Crystal; Space group; System; Functional; Remark; Result; observed
Ba4Sr2Ca3; C2/m; (001) surface, 9.9 Å film; r2SCAN; -; DOS near EF (about ±0.2 eV) 1.489 states/eV per atom; -
tetragonal Ni₂ZrSi₂; I4/mmm, no. 139; As at the Ni position, substituted fraction x = 1/10; N12; -; DOS near EF (about ±0.4 eV) 0.437 states/eV per atom; -
TiNbCo6; Fm-3m; Hf substituting for Ti, 1 in 4; AM05; -; DOS near EF (about ±0.4 eV) 1.318 states/eV per atom; -
monoclinic FeSrN₂; P2₁/c, no. 14; (110) surface plane, 8.8 Å thick film; HSE06; doubtful: it includes the strain energy of another functional's geometry; specific surface energy 0.8 J m⁻²; -
AgPd₆Fe₂; -; thin film exposing the (001) face, roughly 8 angstroms thick, using the ordered phase's crystallographic axes, outermost iron atoms replaced by manganese; HSE12s; -; work function φ 3.9 eV; -
trigonal Sc₂BaS₃; P3̄m1, no. 164; Ta at the Sc position, substituted fraction x = 1/8; HSE06; doubtful; DOS near EF (about ±0.4 eV) 0.333 states/eV per atom; -
tetragonal In₂Ti₅Sb; I4/mmm, no. 139; (100) surface plane, 4.1 Å thick film; HSE12s; doubtful: it includes the strain energy of another functional's geometry; specific surface energy 1.5 J m⁻²; -
Y2NbIr3; P63/mmc; Sc substituting for Nb, 1 in 6; HSEsol; -; DOS near EF (about ±0.4 eV) 0.482 states/eV per atom; -
monoclinic Sc₅AsSe₅; C2/m, no. 12; (010) surface plane, 8.1 Å thick film; HSE06; doubtful: it includes the strain energy of another functional's geometry; specific surface energy 0.5 J m⁻²; -
tetragonal Pt₅Co₃; P4/mmm, no. 123; (110) surface plane, 3.8 Å thick film; HSEsol; -; work function φ 5.3 eV; -
rhombohedral GaAg₂PdY₄; R3̄m, no. 166; -; HISS; -; DOS near EF (about ±0.2 eV) 0.555 states/eV per atom; -
monoclinic SnNiCu₂O₄; P2/m, no. 10; Zn at the Cu position (site 1 of 2), substituted fraction x = 1/8; HSE06; doubtful: the moment doesn't fit the electron count, so bands are partly filled on this k-mesh; "computed largest eigenvalue gap in the neighborhood of the Fermi level 1.480 eV; computed electronic gap between occupied and empty levels 0.000 eV; total spin moment ms of the cell 8 μ_B; largest local magnetic moment (spin contribution) 1.738 μ_B"; -
cubic AlGaPdRu; F4̄3m, no. 216; -; r2SCAN; -; formation enthalpy -0.6 eV atom⁻¹; -
tetragonal CuKC₂; P4/mmm, no. 123; -; HSE06; -; "length of lattice vector a 4.322 Å; c 4.956 Å; ρ_calc 2.273 g/cm^3; average nearest-neighbour interatomic distance 1.865 Å; mean shortest distance from C to any other atom 1.242 Å"; -
SrLa2ZrO6; R3; -; r2SCAN; -; V/N 16 Å3/atom; -
SrNiTeO6; P312; (11-20) surface, 5.0 Å film; LDA+U+SOC; doubtful: it includes the strain energy of another functional's geometry; specific surface energy 1.3 J m⁻²; -
hexagonal Ru₇B₃; P6₃mc, no. 186; P at the B position, substituted fraction x = 1/12; PBEsol; -; energy of substitution 0.0 eV; -
monoclinic HfSc₆MgN₈; C2/m, no. 12; neutral Sc monovacancy (site 1 of 3), periodic cell with 48 atoms; rMS-RPBEl; -; "computed largest eigenvalue gap in the neighborhood of the Fermi level 0.876 eV; computed electronic gap between occupied and empty levels 0.000 eV"; -
tetragonal Co₄Ir₂TaTi; P4mm, no. 99; Ru at the Ir position, substituted fraction x = 1/8; MACE-MPA-0 (machine-learned potential); -; energy of substitution 0.6 eV; -
orthorhombic FeB; Cmcm, no. 63; -; r2SCAN; -; "DOS near EF (about ±0.4 eV) 0.480 states/eV per atom; degree of spin polarisation around EF -48.14 %; largest local magnetic moment (spin contribution) 2.048 μ_B"; FeB (Pnma): ordered moment 1.1 μB (for Fe, 4 K, magnetisation)
In₂NiCa; -; thin film exposing the (001) face, ≈8 Å thick, In → Cd substitution at the outermost In sites; AM05; -; DOS near EF (about ±0.2 eV) 0.541 states/eV per atom; -
monoclinic GaRu₃NiY₄; Cm, no. 8; -; MACE-MPA-0 (machine-learned potential); -; B0 96 GPa; -
Mn8V3FeAl4; Pm-3m; -; mBEEF; doubtful; total magnetic moment per atom 1.1 μB/atom; -
monoclinic Cr₂NbSe₂S₄; Cm, no. 8; -; OFR2; -; computed energy band gap 0.0 eV; -
orthorhombic Cu₂CoSc₃; Cmmm, no. 65; -; PBEsol; -; formation enthalpy -0.3 eV atom⁻¹; -
tetragonal SnAg₂BeTe₄; I4̄2m, no. 121; Pb at the Ag position, substituted fraction x = 1/8; PBEsol; -; energy of substitution 0.5 eV; -
trigonal BiCo₂O₆; P3̄1m, no. 162; (112̄0) surface plane, 9.7 Å thick film; LDA; -; computed energy band gap 0.0 eV; -
rhombohedral TlLiKSb; R3m, no. 160; (112̄0) surface plane, 4.7 Å thick film; LDA; -; ionisation energy 3.9 eV; -
InAl3P2Sb2; Cm; -; PET-MAD-S 1.6 (machine-learned potential); -; formation enthalpy -0.4 eV atom⁻¹; -
tetragonal InPtRhHf; I4̄m2, no. 119; (100) surface plane, 8.4 Å thick film; PBEsol; -; computed energy band gap 0.0 eV; -
Sr3Al11; C2/m; -; LDA; -; DOS near EF (about ±0.4 eV) 0.389 states/eV per atom; -
triclinic BiSb₂GaTe₆; P1, no. 1; isolated sheet, 2L; HSE06; -; computed energy band gap 0.9 eV; -